First-principles data

r2SCAN meta-GGA gives W<sub>2</sub>RuNi [Pmm2, #25] (remark: without LO-TO splitting) a highest-frequency Γ mode without LO–TO splitting of 236 cm^-1.

DFT (PBEsol) gives La<sub>4</sub>Pd<sub>3</sub>O<sub>8</sub> [I4/mmm, #139] (ε<sub>biax</sub> = +0.8% in the (001) plane) a density of states within about 0.4 eV of the Fermi energy of 0.152 states/eV per atom, an energy relative to the unstrained structure of 2.342 meV per atom and a mean in-plane normal stress in the tension-positive convention of 3.261 GPa.

DFT (PBEsol) predicts that Al<sub>7</sub>As<sub>6</sub>Sb [R3m, #160] (remark: doubtful) has a static k value of 11.9.

r2SCAN meta-GGA predicts that BeZn<sub>4</sub>Se<sub>4</sub>Te [Cm, #8] has a calculated min. direct gap of 1.878 eV.

r2SCAN+D4 predicts that CaMgSi2N4 [I-4] has an electron effective mass of 0.38 m₀.

PET-OMat-S (machine-learned potential) gives CaZn<sub>4</sub>Si<sub>3</sub> [P4/mmm, #123] an arithmetic mean of the Voigt and Reuss shear moduli of 29.93 GPa, a VRH Young's modulus of 78.18 GPa, an elastic stiffness constant C<sub>11</sub> of 101.8 GPa, an elastic stiffness constant C<sub>12</sub> of 42.33 GPa, an elastic stiffness constant C<sub>13</sub> of 54.31 GPa and an elastic stiffness constant C<sub>33</sub> of 100.3 GPa.

DFT-LDA gives Zr3SiO8 [I-42m] a calculated E<sub>g</sub> of 3.94 eV.

DFT (PBEsol) predicts that ScTe [P4/nmm] has a density of states within about 0.2 eV of the Fermi energy of 0.629 states/eV per atom, a Fermi velocity averaged over the Fermi surface of 4.110 10⁵ m/s, an intraband plasma frequency ω<sub>p</sub> (isotropic average) of 3.643 eV, an in-plane Drude plasma frequency of 4.231 eV, a c-axis Drude plasma frequency of 2.007 eV and a direction-averaged ρλ of 17.21 10⁻¹⁶ Ω m².

rVV10 gives Ga2S2BrI [Pmm2] (remark: doubtful) an electron effective mass of 0.96 m₀.

PET-OMAD-S (machine-learned potential) gives double perovskite MgLa<sub>2</sub>GeO<sub>6</sub> (+3% axial strain in the [11-20] direction) an energy relative to the unstrained structure of 4.423 meV per atom and a uniaxial tensile stress (negative in compression) of 4.527 GPa.

r2SCAN meta-GGA predicts that Y2Se3 [R-3c] (on the lattice of La2Se3) has a calculated E<sub>g</sub> of 2.39 eV.

HSE06 hybrid DFT predicts that ordered In<sub>0.5</sub>Al<sub>2.5</sub>N<sub>2</sub>P [R3, #146] has a calculated E<sub>g</sub> of 2.21 eV.

vdW-DF2 gives Ba<sub>2</sub>N [P4/nmm, #129] an average volume per atom of 46.6 Å3/atom. Experimentally, Ba2N (R-3m) has a volume of 35.03 Å³/atom (293 K, diffraction).

rSCAN gives ordered Sc<sub>0.75</sub>Al<sub>0.25</sub>N [Pm-3m, #221] (ε<sub>biax</sub> = +3% in the (001) plane) an energy relative to the unstrained structure of 24.02 meV per atom and a mean in-plane normal stress in the tension-positive convention of 11.52 GPa.

r2SCAN meta-GGA gives LiTlCl2 [Cmcm] (+3% biaxial strain in the (010) plane, other dimensions held) an average ε<sub>∞</sub> of 3.269 and a long-wavelength index of refraction (isotropic average) of 1.808.

r2SCAN meta-GGA predicts that BaScGeF [P4/nmm, #129] (ε<sub>biax</sub> = +1% in the (110) plane) has a lowest zone-centre optic mode frequency (negative when imaginary) of 48.03 cm^-1.

HSE06+D3(BJ) gives SnReS4 [R3m] a density of states within about 0.2 eV of the Fermi energy of 0.250 states/eV per atom.

HSE06 hybrid DFT predicts that In<sub>6</sub>P<sub>2</sub>As<sub>3</sub>Sb [P-4m2, #115] has a calculated E<sub>g</sub> of 0.43 eV.

r2SCAN+rVV10+SOC gives Pb5S2Se3 [I4/mmm] a calculated E<sub>g</sub> of 0.00 eV.

r2SCAN meta-GGA predicts that CuInAu<sub>2</sub>Sn<sub>2</sub> [R3m, #160] (same cell size and shape as AgInAu<sub>2</sub>Sn<sub>2</sub>) has an average nearest-neighbor distance of 2.771 Å and an average Cu-site bond length (10 nearest neighbors) of 3.028 Å.

DFT (PBEsol) gives Ti3Ni2Zn3 [P-62m] an elastic stiffness constant C<sub>33</sub> of 181.3 GPa, an elastic stiffness constant C<sub>44</sub> of 63.28 GPa, a ν<sub>H</sub> of 0.320, a polycrystalline longitudinal elastic wave velocity v<sub>l</sub> of 5.620 km/s, a transverse wave speed c<sub>T</sub> in a polycrystalline solid of 2.890 km/s and a Debye temperature from elastic wave velocities of 399.8 K.

WC predicts that Hf<sub>2</sub>SnNbO<sub>8</sub> [Cmm2, #35] (remark: doubtful: it includes the strain energy of another functional's geometry) has a ΔE<sub>f</sub> of -2.86 eV atom⁻¹.

PBEsol on HSE06 bands + spin-orbit coupling predicts that MgGa<sub>2</sub>SiN<sub>4</sub> [I-42m, #121] has a one-third of the trace of the electron mobility tensor at room temperature of 647.8 cm² V⁻¹ s⁻¹, a 300 K electron mobility parallel to the basal plane of 680.3 cm² V⁻¹ s⁻¹, a c-axis electron mobility at room temperature of 582.9 cm² V⁻¹ s⁻¹, a 300 K hole mobility μ<sub>p</sub>, avg. over crystal directions of 59.68 cm² V⁻¹ s⁻¹, a μ<sub>h</sub> (⊥ c, 300 K) of 47.41 cm² V⁻¹ s⁻¹ and a c-axis μ<sub>p</sub> at room temperature of 84.24 cm² V⁻¹ s⁻¹.

r2SCAN meta-GGA gives Ru<sub>2</sub>CuPtO<sub>8</sub> [Immm, #71] (ε<sub>biax</sub> = -0.5% in the (100) plane) an average volume per atom of 10.3 Å3/atom.